Simulation summary

Task: estimate the GFN1-xTB (tight binding) result for Al₆P₅As (C222, no. 21) (remark: without LO-TO splitting).
Answer: highest Γ-point phonon frequency 403 1/cm

Task: estimate the r²SCAN result for Ti4CuAg (P4/mmm) (on the lattice of Ti4AuAg).
Answer: ρ(300 K) 47.8 uOhm cm

Task: estimate the GGA-PBEsol result for zinc-blende GaN (F-43m) (at 12 GPa).
Answer: mean atomic volume 10.7 Å^3/atom
When GaN (P63mc) at ambient pressure is measured, the volume is 11.52 Å³/atom (diffraction).

Q: What does HLE17 give for BaCaO4 (Cmmm)?
A: The computed VBM–CBM gap is 3.53 eV.